{"compound": "Zr-Co-Bi compound ZrCoBi", "space_group": "F-43m, No. 216", "system": "uniaxially strained by -0.5% along [001]", "method": "PBEsol", "density [g/cm³]": 10.34, "mean distance to the nearest neighbour [Å]": 2.656, "shortest distance from Co to its first shell of neighbours [Å]": 2.656, "longest distance from Co to its first shell of neighbours [Å]": 2.656, "mean transverse strain [%]": 0.106}
{"compound": "SiO2", "space_group": "C2, No. 5", "method": "PBE", "formation energy [eV/atom]": -2.77, "measured": "SiO2 (phase not stated): formation enthalpy = -911 kJ/mol (298 K, crystalline)"}
{"compound": "NbTi5C2N2", "space_group": "C2, No. 5", "method": "r2SCAN", "formation energy [eV/atom]": -1.20}
{"compound": "Sc-Zr-Pt compound ScZrPt4", "space_group": "F-43m, No. 216", "method": "PET-OMat-S (machine-learned potential)", "volume [Å³/atom]": 17.6}
{"compound": "Sc2BiSbSe4Te2", "system": "sheet, biaxial in-plane strain ε = +1%", "method": "HSE06", "remark": "doubtful", "ionization potential [eV]": 4.93}
{"compound": "ordered Cd0.4Zn0.6Se0.2Te0.8", "space_group": "R3m, No. 160", "system": "1 GPa", "method": "B3LYP", "calculated smallest direct gap [eV]": 1.679}
{"compound": "Fe-Co-Pd-Ni compound Fe2CoPd2Ni", "space_group": "Amm2, No. 38", "method": "PBE", "density of states within about 0.2 eV of the Fermi level [states/eV per atom]": 0.803, "spin polarisation near the Fermi level [%]": -65.38, "largest spin moment on one atom [μB]": 2.957}
{"compound": "KCrSe2 (potassium chromium selenide)", "space_group": "R-3m, No. 166", "method": "PBE", "volume [Å³/atom]": 23.9}
{"compound": "RuCo2Si6 (ruthenium cobalt silicide)", "space_group": "P-3m1, No. 164", "system": "+2% biaxial strain parallel to (11-20), zero out-of-plane strain", "method": "LDA", "remark": "doubtful", "energy relative to the unstrained cell [meV/atom]": 13.90}
{"compound": "ordered Ge0.75Si0.25", "space_group": "P3m1, No. 156", "system": "uniaxially strained by -1% along [0001]", "method": "PBEsol", "lattice constant a [Å]": 3.953, "lattice constant c [Å]": 6.443, "density [g/cm³]": 4.685, "mean distance to the nearest neighbour [Å]": 2.407, "shortest distance from Si to its first shell of neighbours [Å]": 2.396, "longest distance from Si to its first shell of neighbours [Å]": 2.408}
{"compound": "TaS2", "system": "sheet, +1.6% biaxial strain in its plane", "method": "PBE", "density of states within about 0.2 eV of the Fermi level [states/eV per atom]": 0.788, "energy relative to the unstrained cell [meV/atom]": 7.777, "mean in-plane stress, positive in tension [N/m]": 2.368}
{"compound": "Cu-Al compound CuAl3", "space_group": "C2/m, No. 12", "method": "EAM (force field)", "lowest optical phonon at the zone centre (negative if imaginary) [cm⁻¹]": 153.4}
{"compound": "BN", "space_group": "P-6m2, No. 187", "method": "rev-vdW-DF2", "lattice constant a [Å]": 2.511, "lattice constant c [Å]": 6.476, "density [g/cm³]": 2.331, "mean distance to the nearest neighbour [Å]": 1.449, "shortest distance from B to its first shell of neighbours [Å]": 1.449, "longest distance from B to its first shell of neighbours [Å]": 1.449, "measured": "a = 2.504, c = 6.661 Å (α, hexagonal); BN (zincblende, F-43m): density = 3.45 g/cm³ (298 K)"}
{"compound": "LiInO2 (lithium indium oxide)", "space_group": "P41212, No. 92", "method": "SevenNet-0+D3(BJ) (machine-learned potential)", "remark": "without LO-TO splitting", "highest zone-center phonon [cm-1]": 602}
{"compound": "Cs4HFBr2", "space_group": "Cmmm, No. 65", "method": "HSEsol", "calculated smallest direct gap [eV]": 4.316}
{"compound": "LuGa2AlO6", "space_group": "R3", "method": "PBE", "lowest optical phonon at the zone centre (negative if imaginary) [cm⁻¹]": 133.1}
{"compound": "Sc3LaO6 (scandium lanthanum oxide)", "space_group": "R3, No. 146", "method": "HSE06", "calculated smallest direct gap [eV]": 6.015}
{"compound": "monoclinic InSe", "system": "biaxially strained by +2.4% in the (001) plane", "method": "PBE+D3(BJ)", "lattice constant a [Å]": 12.18, "lattice constant b [Å]": 4.240, "lattice constant c [Å]": 4.298, "density [g/cm³]": 6.219, "mean distance to the nearest neighbour [Å]": 2.696, "shortest distance from In to its first shell of neighbours [Å]": 2.696, "measured": "unstrained InSe (phase not stated): density = 5.55 g/cm³"}
{"compound": "WMo3S8", "space_group": "Imm2", "system": "-1.5% biaxial strain in the (010) plane", "method": "PBE+D3(BJ)", "hole mass (harmonic mean over directions) [m_e]": 0.772, "energy relative to the unstrained cell [meV/atom]": 7.558, "mean in-plane stress, positive in tension [GPa]": -4.569}
{"compound": "YPd3N2I2", "space_group": "Cc, No. 9", "method": "r2SCAN", "volume [Å³/atom]": 22.6}
{"compound": "RuB2 (ruthenium boride)", "space_group": "Pmmn, No. 59", "system": "biaxially strained by +1.6% in the (001) plane", "method": "r2SCAN", "volume [Å³/atom]": 9.2, "measured": "unstrained RuB2 (Pmmn): volume = 8.97 Å³/atom (diffraction)"}
{"compound": "molybdite (MoO3)", "method": "PBEsol", "calculated band gap [eV]": 1.63, "measured": "band gap = 2.9 eV (crystalline)"}
{"compound": "RbCd2AsSe", "space_group": "I-4m2, No. 119", "method": "PBE", "formation energy [eV/atom]": -0.47}
{"compound": "Zr2TiGeO8", "space_group": "Cm, No. 8", "system": "biaxially strained by +3% in the (100) plane", "method": "LDA", "remark": "doubtful", "hole mass (harmonic mean over directions) [m_e]": 5.234}